compound; symmetry; system; method; calculated E_g [eV]; experiment
BaLa₂N₂O₂Sr; R3m, no. 160; R3m order with 40% unlike pairs; HSE06 hybrid DFT; 2.15; -
SiO2; P1; +1% uniaxial strain along [100]; HSE06 hybrid DFT; 7.55; unstrained SiO2 (quartz, P3121): band gap 9.0 eV (approximate)
Pt5Cu3; Cmmm; -; HSE06 hybrid DFT; 0.00; -
Al₂LaLuO₆; P4/mmm, no. 123; at 12 GPa; HSE06 hybrid DFT; 4.76; -
2H-CuO₂Sc; -; +3.6% shear strain between [1-100] and [11-20]; PBEsol+U; 2.94; unstrained CuO2Sc (phase not stated): optical gap 3.3 eV
Au5Cd4; I4/mmm; on the lattice of Au5Ag4; r2SCAN meta-GGA; 0.00; -
CoIn₂O₆Ti; R3, no. 146; -; HSE06 hybrid DFT; 2.95; -
ordered InP₀.₃₇₅Sb₀.₆₂₅; Cm, no. 8; Cm order with 42% unlike pairs; HSE06 hybrid DFT; 0.34; -
V2Pd3; I4/mmm; -; DFT (PBEsol); 0.00; -
monoclinic benzene (C₆H₆); -; at 2 GPa; DSH; 6.57; -
Ga2SeTe2; Imm2; +1.5% uniaxial strain along [100]; M06; 2.49; unstrained Ga2SeTe2 (defect zincblende, vacancies without long-range order, F-43m): band gap 1.27 eV (optical transmission and reflectance)
C₈CrTa₄WZr₂; P-1, no. 2; -3% biaxial strain in the (001) plane; DFT (PBEsol); 0.00; -
Ba₂O₆SrW; C2/m, no. 12; +2.25% biaxial strain in the (010) plane, other dimensions held; r2SCAN0; 5.29; -
Fe13Ge3; Pm-3m; +0.75% biaxial strain in the (001) plane; HSE06 hybrid DFT; 0.00; -
O₂PdZn; R-3m, no. 166; -; AM05; 0.00; -
Ba₂BiBr; R-3m, no. 166; -; GW (G0W0 from r2SCAN); 1.84; -
C₂₀H₁₆Br₂; P-1, no. 2; +0.75% biaxial strain in the (001) plane; HSE06+D3; 4.26; -
HfTiTa2Si8; P2; +4.5% shear strain between [001] and [010]; LAK; 0.00; -
NaRhS₂; P-3m1, no. 164; -; WC; 0.82; -
Ce₂Cl₅N₂; Cmmm, no. 65; at 1 GPa; OFR2; 0.00; -
C₅H₅FIN; P2₁/m, no. 11; -; optB86b-vdW; 1.99; -
Pb2Zn2SeTe3; P-4m2; at 6 GPa; DFT-LDA; 0.00; -
IrU; P2₁/c, no. 14; +4.5% uniaxial strain along [010]; HSE06 hybrid DFT; 0.00; unstrained IrU (P21/c): band gap 0 eV (a metal, no gap)
Ag₂BaGeSSe₃; Cm, no. 8; +0.75% biaxial strain in the (010) plane; DFT (PBEsol); 0.00; -
AgSbTe2; R-3m; -; DFT-LDA; 0.00; AgSbTe2 (alloy, Fm-3m): band gap 0.3 eV (optical reflectance)
HfPbS₃; R3c, no. 161; -0.8% biaxial strain in the (0001) plane; B1WC; 1.93; -
Ge₂MnNiSr; F222, no. 22; I-4m2 order; DFT (PBEsol); 0.00; -
O₆Pb₂RuTa; P4/mmm, no. 123; at 15 GPa; HSEsol; 0.00; -
CGe₅Sn₆; P3m1, no. 156; -; DFT (PBEsol); 0.00; -
CaNa₂Se₂; P-3m1, no. 164; -; r2SCAN+D3(BJ); 3.04; -
BeHg₄S₂Se₃; Imm2, no. 44; at 1 GPa; HSE06 hybrid DFT; 0.38; -
As₂In₇N₃Sb₂; P1, no. 1; at 1 GPa; HSE06 hybrid DFT; 0.00; -